{"formula": "FeVO3", "sg": "R-3", "case": "gap: HSE06, wavelength: 589, thickness: 500", "xc": "r²SCAN+U with independent particles and HSE06's gap, where absorption reaches 1 per μm", "remark": "by direct transitions alone, 0.23 eV above the indirect gap", "E(α = 1 μm⁻¹) [eV]": 1.86}
{"formula": "Al4Mo3O3N6", "sg": "P321", "xc": "DFT (r2SCAN)", "shear modulus μ [GPa]": 182, "tensile modulus [GPa]": 446}
{"formula": "Sr2P2Se6", "sg": "P21/c", "xc": "HSEsol", "atomic volume [A^3/atom]": 26.2, "experiment": "volume = 26.68 Å³/atom (diffraction)"}
{"formula": "orthorhombic TiNiSi", "sg": "Pnma", "xc": "DFT (PBE)", "E_f [eV atom⁻¹]": -0.85}
{"formula": "Li2SiF6", "sg": "P321", "xc": "hybrid DFT (HSE06)", "theoretical energy gap [eV]": 11.02}
{"formula": "PH3F2", "sg": "P63/mmc", "xc": "r²SCAN+D4", "net spin moment [μB/atom]": 0.00}
{"formula": "Ca2Lu3Bi3", "sg": "P63/mcm", "xc": "DFT (r2SCAN)", "net spin moment [μB/atom]": 0.00}
{"formula": "CrRuP", "sg": "Pnma", "case": "transition: Néel", "xc": "r²SCAN fit to orders", "T_N^MF (total-energy mapping) [K]": 1298, "θ_CW (fit to energies of magnetic configurations) [K]": -1028, "magnon bandwidth from energy mapping [meV]": 265, "magnon velocity from energy mapping [km s⁻¹]": 102.9}
{"formula": "URuB4", "sg": "Pbam", "xc": "DFT (r2SCAN)", "mass density [g/cm^3]": 10.37, "energy above the convex hull of competing phases [meV atom⁻¹]": -48, "cohesive energy per atom [eV atom⁻¹]": 6.66, "D(E_F) [per eV per atom]": 0.59}
{"formula": "CaHgZrF6", "sg": "F-43m", "xc": "DFT (r2SCAN)", "net spin moment [μB/atom]": 0.00}
{"formula": "HgPtF6", "sg": "R-3m", "xc": "hybrid DFT (HSE06)", "atomic volume [A^3/atom]": 17.1}
{"formula": "KP2O5F", "sg": "P1", "xc": "DFT (r2SCAN)", "atomic volume [A^3/atom]": 17.5}
{"formula": "NbPdP8", "sg": "P-1", "xc": "DFT (r2SCAN)", "bulk modulus B_0 [GPa]": 61}
{"formula": "LuPtSi", "sg": "Pnma", "xc": "DFT (r2SCAN)", "net spin moment [μB/atom]": 0.00}
{"formula": "NaCuZrS3", "sg": "Pnma", "xc": "DFT (r2SCAN)", "theoretical min. direct gap [eV]": 0.79, "experiment": "NaCuZrS3 (Cmcm): band gap = 1.4 eV (powder, diffuse reflectance)"}
{"formula": "Sr2ZnAs2", "sg": "Ibam", "xc": "the RPA on formation and cohesion (on PBEsol's orbitals)", "remark": "from grey As", "ΔE_f^RPA [eV atom⁻¹]": -1.08}